Within GGA-PBE, the (112̄0) surface plane of LaAgO₂ in R3̄m (7.7 Å thick film) is found to have an IP of 4.31 eV.

The (010) surface of TiSiN2O in Cc (8.7 Å film) was studied in HSE06, where its IP equals 5.84 eV.

A nanosheet of In₄Te₂SeS in Cm (thickness 1 layer) was studied in LDA (remark: doubtful), where its IP equals 5.38 eV.

Within GGA-PBE, the (101) surface plane of bismuth oxytelluride in I4/mmm (3.8 Å thick film) is found to have an IP of 4.57 eV.

The (100) surface of beta-Ga2O3 in C2/m (11.8 Å film) was studied in GGA-PBE, where its IP equals 6.94 eV.

A nanosheet of ordered Al₀.₅Ga₀.₅Te was studied in PBE0@PBE, where its IP equals 5.67 eV.

Within PBE+D3(BJ), a sheet of WMoSe4 in Cc (2 layers) (remark: doubtful) is found to have an IP of 5.00 eV.

A nanosheet of Sb₂SeTe₂ in R3m (3-layer slab) was studied in PBE+D3 (remark: doubtful), where its IP equals 5.07 eV.

As measured, CuInSe2 (I-42d) has an ionisation energy of 5.65 eV (single crystal, (011) face, photoelectron spectroscopy). Within GGA-PBEsol, the (112̄0) surface plane of copper indium diselenide in R3m (8.2 Å thick film) is found to have an IP of 4.84 eV.

The (010) surface of Cd3SSeTe in Imm2 (8.8 Å film) was studied in GGA-PBE, where its IP equals 5.42 eV.

The (100) surface plane of In₂Ga₃N₂As₃ in Imm2 (7.8 Å thick film) was studied in LDA, where its IP equals 4.87 eV.

In the lab, MoS2 (2H monolayer, P63/mmc) shows an ionisation energy of 6.02 eV (monolayer, UPS). Within GGA-PBE, a nanosheet of 3R-molybdenum disulfide in R3m (thickness 1 layer) is found to have an IP of 5.85 eV.

When SnO2 (rutile, P42/mnm) is measured, the ionisation energy is 8.5 eV. The (001) surface plane of cubic tin dioxide in Pa3̄ (7.7 Å thick film) was studied in GGA-PBEsol, where its IP equals 7.26 eV.

A (110) surface slab of gallium arsenide (around 8 Å in thickness) was studied in GGA-PBE, where its IP equals 4.88 eV.

The (110) surface plane of Sb₂AsS₂ in C2/m (11.0 Å thick film) was studied in r²SCAN, where its IP equals 5.21 eV.

Within r²SCAN, the (112̄0) surface plane of MgZnSSe in R3m (10.0 Å thick film) is found to have an IP of 6.15 eV.

Within PBEsol+D3, a nanosheet of InSbSTe₂ in R3m (2-layer slab) (remark: doubtful) is found to have an IP of 5.33 eV.

A nanosheet of PbSnO₂ in P4/nmm (thickness 1 layer) was studied in revPBE+D3(BJ) (remark: doubtful), where its IP equals 4.22 eV.

The (100) surface plane of TiWO₅ in Pmn2₁ (3.8 Å thick film) was studied in GGA-PBEsol, where its IP equals 6.89 eV.

In experiments on SnS2 (P-3m1), the ionisation energy is 6.44 eV (single crystal, 300 K, slight surface contamination, possible band bending, XPS). Within r2SCAN+rVV10, a nanosheet of berndtite (tin disulfide) in P3̄m1 (4-layer slab) is found to have an IP of 6.94 eV.

Within PBE+D3(BJ), a nanosheet of platinum disulfide in P3̄m1 (2-layer slab) is found to have an IP of 5.51 eV.

Within GGA-PBE, the (001) surface plane of silicon (hydrogen-terminated film, 4.1 Å thick) is found to have an IP of 5.67 eV.

The (001) surface plane of calcium iodide in Pnnm (11.4 Å thick film) was studied in HSE06@PBE, where its IP equals 6.63 eV.

The (11-20) surface of LiCuHBr in R3m (5.6 Å film) was studied in GGA-PBE, where its IP equals 5.14 eV.